Within r2SCAN, L12 FeNi<sub>3</sub> is found to have a magnetization M of 1.32 μ_B/atom. Experimentally, it has a saturation moment per atom of 1.22 μB (single crystal, 300 K, atomically ordered, volume magnetization).
Within r2SCAN, Hg<sub>6</sub>SSe<sub>5</sub> in P3m1, trigonal (remark: without LO-TO splitting) is found to have a highest Γ-point phonon frequency of 244 cm-1.
Within MACE-MPA-0 (machine-learned potential), Co<sub>5</sub>Nb in Cmmm, orthorhombic (on the lattice of NbIr5) (remark: without LO-TO splitting) is found to have a highest Γ-point phonon frequency of 136 cm-1.
Within r2SCAN, Pb3HgSTe3 in Pm is found to have a heat of formation of -0.36 eV/atom.
GeMnSr in P4/nmm, tetragonal was studied in PBEsol+SOC, where its N(E) within ~0.2 eV of E<sub>F</sub> equals 0.663 states/eV per atom, its max. atomic spin moment m<sub>s</sub> equals 2.298 μ_B and its max. abs. orbital moment on a single atom equals 0.026 μ_B. Experiment gives GeMnSr (P4/nmm) an ordered moment of 3.29 μB (for Mn, at a low temperature, by neutron diffraction).
Within LDA, 2H-S<sub>2</sub>Sn in P-3m1, trigonal (+1.5% shear strain between [0001] and [11-20]) (remark: doubtful: it relaxed to a cell whose proportions differ from the given one's by over 8%; without LO-TO splitting) is found to have a highest Γ-point phonon frequency of 335 cm-1. In the lab, unstrained S2Sn (P-3m1) shows a highest zone-centre phonon of 339 cm⁻¹ (single crystal, room-temperature far-infrared reflectivity).
Al2PAs in Pmn21 was studied in GFN1-xTB (tight binding), where its Debye temperature from elastic constants equals 392.7 K.
GeLuTe<sub>3</sub> in P-31m, trigonal was studied in rVV10, where its electron band mass equals 0.32 m_e.
Within r2SCAN, CdCsSb in P6<sub>3</sub>/mmc, hexagonal is found to have an atomic volume of 40.9 Å³ per atom.
Within r2SCAN, K<sub>2</sub>PtS<sub>2</sub> in Cmc2<sub>1</sub>, orthorhombic is found to have a frequency of the highest optical mode at Γ in the computed cell of 351.4 cm-1.
Within ωB97X, Br<sub>5</sub>CaClSbTl in P1, triclinic (remark: doubtful: it includes the strain energy of another functional's geometry) is found to have a ΔH<sub>mix</sub> relative to CaTlSbCl<sub>6</sub> (P312) and CaTlSbBr<sub>6</sub> (P312) of -0.493 meV atom⁻¹.
MoSi<sub>6</sub>TiW in Fmm2, orthorhombic was studied in r2SCAN, where its electron-phonon coupling constant λ equals 0.282 and its electron mean free path λ (300 K) equals 9.560 nm.
Within r2SCAN, LaCo3Pd2 in Cmmm (-3% uniaxial strain along [010]) is found to have a maximum distance from Co to its first-shell neighbors of 2.660 Å and a strain averaged over the two transverse directions of 1.215 %.
Al<sub>2</sub>CrGa<sub>2</sub> in Fmmm, orthorhombic was studied in vdW-DF3-opt1, where its atomic volume equals 17.7 Å³ per atom.
BrK<sub>3</sub>O in Pm-3m, cubic was studied in GLLB-SC, where its electron band mass equals 0.48 m_e.
AuCa<sub>2</sub> in Cmce, orthorhombic (+1% uniaxial strain along [100]) was studied in HISS (remark: without LO-TO splitting), where its highest Γ-point phonon frequency equals 175 cm-1.
ZrTa2Ru3 in P4/mmm was studied in HSE06, where its N(E) within ~0.2 eV of E<sub>F</sub> equals 0.592 states/eV per atom.
2H delafossite AlCuO<sub>2</sub> (+0.8% biaxial strain in the (10-10) plane) was studied in r2SCAN, where its lowest zone-center optical phonon frequency (negative if imaginary) equals 80.76 cm-1.
Within PBEsol, MoO<sub>8</sub>SiY<sub>2</sub> in I-4, tetragonal (remark: doubtful) is found to have a harmonic mean of the directional hole effective masses of 3.795 m_e.
Within WC, perovskite AlCTi<sub>3</sub> is found to have a N(E) within ~0.2 eV of E<sub>F</sub> of 0.603 states/eV per atom.
Ag2ZnI4 in I-4 was studied in PBEsol, where its atomic volume equals 33.8 Å³ per atom.
Within PET-OMat-S (machine-learned potential), NiLi3 in P4/mmm is found to have a lowest zone-center optical phonon frequency (negative if imaginary) of 104.0 cm-1.
Within PBEsol, ordered KCaI<sub>0.5</sub>Br<sub>2.5</sub> in Amm2, orthorhombic (remark: doubtful) is found to have a harmonic mean of the directional hole effective masses of 1.281 m_e.
AuC<sub>2</sub>Rb in P4/mmm, tetragonal (-4.5% uniaxial strain along [001]) was studied in HSE06, where its calculated min. direct gap equals 2.648 eV.
Within r2SCAN, CaSeTe<sub>3</sub>Zn<sub>3</sub> in R3m, rhombohedral is found to have an atomic volume of 30.3 Å³ per atom.
Within PBEsol, B<sub>2</sub>La<sub>2</sub>N<sub>2</sub>NiRh in P-4m2, tetragonal (remark: without LO-TO splitting) is found to have a highest Γ-point phonon frequency of 986 cm-1.
ordered Al<sub>0.25</sub>In<sub>0.75</sub>OF in P3m1, trigonal was studied in HSE06, where its electron band mass equals 0.35 m_e.
Within r2SCAN, NSiZr<sub>2</sub> in R-3m, rhombohedral is found to have a N(E) within ~0.2 eV of E<sub>F</sub> of 0.488 states/eV per atom and a mean Fermi velocity ⟨v<sub>F</sub>⟩ of 5.546 10⁵ m/s.
CuInMgS<sub>3</sub> in Cm, monoclinic was studied in PBEsol, where its atomic volume equals 21.3 Å³ per atom.
Within MS-PBEl, Ti6Al2P in P-62m is found to have an atomic volume of 16.3 Å³ per atom.
Mn<sub>3</sub>Sc<sub>2</sub>Sn in C2/m, monoclinic was studied in PBEsol, where its atomic volume equals 15.3 Å³ per atom.
Ca2Co3Au in R-3m (+2% biaxial strain in the (10-10) plane) was studied in r2SCAN, where its N(E) within ~0.2 eV of E<sub>F</sub> equals 0.585 states/eV per atom, its spin polarization P close to the Fermi level equals -57.17 %, its max. atomic spin moment m<sub>s</sub> equals 1.714 μ_B, its E(ε) − E(0) equals 6.147 meV atom⁻¹ and its mean in-plane stress (negative in compression) equals 2.750 GPa.